Computed values

[DFT-PBE] trigonal CdCu5O6 (P3m1), at 8 GPa: volume = 11.7 Å³ per atom
[DFT-PBEsol] CaAl2HfO6 (Imm2), -1.2% uniaxial strain along [100]: volume = 9.8 Å³ per atom
[PET-MAD-S 1.6 (machine-learned potential)] rhombohedral InGa2Al2As5 (R3m): volume = 23.9 Å³ per atom
[PBE+U] rhombohedral Sr3ScCoO6 (R-3c): volume = 13.4 Å³ per atom
[DFT-PBEsol] Ta6CN5 (P2/m), at 6 GPa: volume = 10.4 Å³ per atom
[MS2] zinc-blende BeSe (F-43m): volume = 17.0 Å³ per atom
[PET-OMAD-S (machine-learned potential)] Hf2WMo3N6 (P3m1), +1.6% uniaxial strain along [0001]: volume = 10.5 Å³ per atom
[DFT-PBE] tetragonal Pr2MnIr5B2 (P4/mbm): volume = 15.5 Å³ per atom
[rev-vdW-DF2] trigonal ordered GaSe0.5S0.5 (P3m1), at 4.5 GPa: volume = 21.4 Å³ per atom
[DFT-PBE] hexagonal Ca3TiCAs2 (P-6m2): volume = 23.3 Å³ per atom
[PW91] rorisite (CaFCl) (P4/nmm): volume = 17.5 Å³ per atom; vs measured: volume = 17.23 Å³/atom (diffraction)
[PET-OMat-S (machine-learned potential)] β-Sn3N4: volume = 17.1 Å³ per atom
[DFT-PBEsol] LiScZr2O6 (C2/m): volume = 14.4 Å³ per atom
[PET-OMAD-S (machine-learned potential)] hexagonal La2AlAs3 (P-6m2): volume = 25.5 Å³ per atom
[WC] vacancy-ordered double perovskite Cs2PdI6: volume = 38.2 Å³ per atom
[AM05] trigonal K2LiFeF6 (P-3m1): volume = 14.7 Å³ per atom
[DFT (LDA)] cubic ZrSi (F-43m), at 12 GPa: volume = 23.0 Å³ per atom; vs measured: ZrSi (Cmcm) at ambient pressure: volume = 17.49 Å³/atom (diffraction)
[DFT-PBE] BaCu2O2 (I41/amd), -4.5% biaxial strain in the (100) plane: volume = 16.4 Å³ per atom; vs measured: unstrained BaCu2O2 (I41/amd): volume = 16.48 Å³/atom (diffraction)
[DFT-PBE] Pb2ZrTiO6 (Pmm2): volume = 14.3 Å³ per atom
[rSCAN] tetragonal GaBP2 (P-4m2): volume = 15.6 Å³ per atom
[DFT (LDA)] SnSi5 (P3m1), +1% biaxial strain in the (0001) plane: volume = 22.1 Å³ per atom
[DFT-PBEsol] La2YAl3O9 (Cmmm), at 3 GPa: volume = 10.3 Å³ per atom
[PET-OMat-S+D3(BJ) (machine-learned potential)] trigonal Se (P3221), at 1.5 GPa: volume = 23.9 Å³ per atom; vs measured: Se (P3121) at ambient pressure: volume = 27.26 Å³/atom (diffraction)
[LAK] orthorhombic KYSn2O6 (Amm2): volume = 13.4 Å³ per atom